Calculated properties

Calculations on Ga2Al3InTe3Se3 [Cm] with r²SCAN+D3(BJ) yield a harmonic average of the effective mass of holes over crystal directions of 0.686 mₑ and an alloy formation enthalpy from the Cm parent compounds InGa5Te3Se3 and InAl5Te3Se3 of -6.337 meV per atom. Calculations on the (100) Hf2N2Se surface [Immm] (5.3 Å film) with GGA-PBEsol yield a WF of 4.43 eV. Calculations on germanium at the silicon position (Ge_Si) in AlFe6Si [P4/mmm] (1 in 4) with mBEEF (remark: doubtful: it includes the strain energy of another functional's geometry) yield an energy of substitution of 0.33 eV. With GGA-PBEsol, we obtain for the (111) Cu2P surface [Fm-3m] (9.4 Å film) a WF of 4.63 eV. With r²SCAN+D3(BJ), we obtain for the (100) surface of Ti5Zn2Al [I4/mmm] (5.9 Å film) a density of electronic states g(E) within roughly 0.2 eV on either side of the Fermi level of 1.318 states/eV per atom. Calculations on the (010) V2SrO6 surface [C2/m] (7.3 Å film) with HSE yield a calculated smallest direct gap of 4.132 eV. With PBEsol+SOC, we obtain for CoCeGe [P4/nmm] a calculated bandgap energy of 0.00 eV. Calculations on Sn3Ga2Zn3N8 [P-4] with r²SCAN yield a unit-cell parameter a of 4.702 angstrom and a cell length c of 9.375 angstrom. With r²SCAN+rVV10, we obtain for titanium at the scandium position (Ti_Sc) in orthorhombic perovskite AlScO3 (1 in 8) a total magnetic moment per cell of 1 Bohr magnetons and a max. atomic spin moment ms of 0.799 Bohr magnetons. With PET-OMat-S (machine-learned potential), we obtain for TaNb2W2Si10 [Fmmm] a lowest zone-center optical phonon frequency (negative if imaginary) of 77.84 cm-1. Calculations on a neutral Au vacancy (4-fold site) in Sr2Au3Zn4Sn [P-4m2] (30-atom cell) with HISS yield a density of electronic states g(E) within roughly 0.4 eV on either side of the Fermi level of 0.357 states/eV per atom. With HSE12s+SOC, we obtain for the (11-20) surface of HfWN [P3m1] (7.8 Å film) (remark: doubtful: it includes the strain energy of another functional's geometry) a γ_surf of 2.45 J/m². Calculations on Cd substituting for Na (6-fold site) in Na2AuSn3 [P63/mmc] (1 in 8) with DFT-LDA yield a calculated energy gap between occupied and unoccupied states of 0.000 eV. Calculations on Ru2SbAsS2 [P21] with AK13 (remark: doubtful) yield an average electron effective mass of 1.77 mₑ. With DFT-LDA, we obtain for iodine at the selenium position (I_Se) in Y3Sb2Se [P-3m1] (1 in 4) (remark: doubtful: it includes the strain energy of another functional's geometry) an energy of substitution of 1.70 eV. Calculations on Cd4HgTe5 [Cm] with r²SCAN yield a unit-cell parameter a of 15.38 angstrom, a b-axis length of 4.643 angstrom and a cell length c of 11.36 angstrom. With GGA-PBEsol, we obtain for 2H delafossite AlAgO2 an atomic volume of 11.0 Å^3/atom. Experiment gives AlAgO2 (P63/mmc) a volume of 11.09 Å³/atom (diffraction). Calculations on the (10-10) Ga4Cu2NiSr surface [R-3m] (5.9 Å film) with AM05 (remark: doubtful: it includes the strain energy of another functional's geometry) yield a γ_surf of 1.27 J/m². With SCAN+rVV10, we obtain for a neutral O interstitial in Sr2Bi3 [Pnna] (40-atom cell) a density of electronic states g(E) within roughly 0.4 eV on either side of the Fermi level of 0.348 states/eV per atom. With GGA-PBEsol, we obtain for the (10-11) rhombohedral HoOF surface (6.4 Å film) a γ_surf of 0.86 J/m². With HSE, we obtain for a neutral Pt vacancy in MgPt2Ga [P63/mmc] (32-atom cell, from the pure elements) (remark: doubtful: it includes the strain energy of another functional's geometry) a formation energy E_f of 1.44 eV. With TM, we obtain for a neutral tellurium-on-strontium antisite (Te_Sr) (next to 2 Bi and 4 Te) in BiSr4Te3 [Pm-3m] (32-atom cell) a density of electronic states g(E) within roughly 0.4 eV on either side of the Fermi level of 0.467 states/eV per atom. With TM, we obtain for zinc at the silicon position (Zn_Si) in Ba3SiO5 [I4/mcm] (1 in 4) (remark: doubtful: it includes the strain energy of another functional's geometry) an energy of substitution of 8.46 eV. Calculations on gallium at the zinc position (Ga_Zn) in ZnAu2Sc2Mg3 [P-4m2] (1 in 4) with HSE yield an energy of substitution of -0.44 eV.